Formula & Symmetry & Theory & Remark & Result & measured \\
\hline
InPd7P2 & I4/mmm, No. 139 & r2SCAN & - & imaginary dielectric function ε2 (interband only) at 0.5 eV 46; imaginary dielectric function ε2 (interband only) at 0.75 eV 30; imaginary dielectric function ε2 (interband only) at 1 eV 28; imaginary dielectric function ε2 (interband only) at 1.25 eV 39; imaginary dielectric function ε2 (interband only) at 1.5 eV 30; imaginary dielectric function ε2 (interband only) at 2 eV 20 & - \\
Zr6Rh7Al16 & Fm-3m & r2SCAN & - & electron occupation of the 4d subshell per zirconium atom 3.1; EF-referenced center of mass of the occupied Zr 4d partial DOS -1.69 eV; electron occupation of the 4d subshell per rhodium atom 8.5; EF-referenced center of mass of the occupied Rh 4d partial DOS -3.02 eV; electron occupation of the 3p subshell per aluminum atom 2.2; EF-referenced center of mass of the occupied Al 3p partial DOS -3.52 eV & - \\
TiLaN2 & P4/nmm, No. 129 & r2SCAN & - & La-site Vzz 11.1 ×10²¹ V/m²; quadrupole asymmetry parameter for lanthanum 0.00; magnitude of e²qQ/h at the La site 55.4 MHz; highest nuclear quadrupole resonance frequency of lanthanum 11.9 MHz; Ti-site Vzz 1.86 ×10²¹ V/m²; quadrupole asymmetry parameter for titanium 0.00 & - \\
AlYPb2S5 & Cmc2_1, No. 36 & r2SCAN & - & average QTAIM atomic volume of Pb 24.8 Å³; average QTAIM atomic volume of Y 14.3 Å³; average QTAIM atomic volume of Al 5.3 Å³; average QTAIM atomic volume of S 30.1 Å³ & - \\
C6H6BrFeNO3S2 & P21/c & r²SCAN+rVV10 & - & mean atomic volume 13 Å3/atom & volume = 14.25 Å³/atom (150 K, diffraction) \\
SrRhBN & P4/nmm & r2SCAN & metallic, and in good metals electrons carry most of the heat & Pugh's ratio B/G 2.12; longitudinal sound velocity 5.79 km/s; S-wave velocity VS 3.11 km/s; average sound velocity 3.48 km/s; characteristic Debye temperature Θ 427 K; κph,min 1.1 W m-1 K-1 & - \\
Y4Ru3Zn & P4/mmm & r2SCAN & - & bare intraband plasma frequency ħω_p 4.34 eV; minimum unscreened plasma energy over polarizations 3.94 eV; first (lowest) plasmon energy 11.49 eV; plasmonic quality factor −ε1/ε2 at 633 nm 0.14; solar absorptance αs (opaque) 41 %; daylight transmittance of a 10 nm film 30 % & - \\
C8H9F8N4NiP & C2/c, No. 15 & r²SCAN+rVV10 & - & shear modulus 13.1 GPa; elastic modulus (E) 34.9 GPa; Poisson's ratio (μ) 0.33; calculated density 2.34 g/cc; bulk modulus of elasticity 28.6 GPa; elastic anisotropy (universal index) 4.0 & - \\